PBEsol predicts that CsInF$_3$ [No. 225] has a volume of 20.4 Å³/atom.

MS-B86bl predicts that W$_2$TiMoSe$_8$ [No. 25] (applied [010]–[100] shear of +1.5%) has a density of states within about 0.4 eV of the Fermi level of 0.321 states/eV per atom.

Experimentally, WS2 (R3m) has a volume of 17.74 Å³/atom (diffraction). r²SCAN+D3(BJ) gives rhombohedral tungsten disulfide a volume of 18.0 Å³/atom.

LDA predicts that alpha-TiPt (under biaxial strain of +1% in the (001) plane) has a density of states within about 0.2 eV of the Fermi level of 1.068 states/eV per atom and a mean Fermi velocity of 3.227 10⁵ m/s.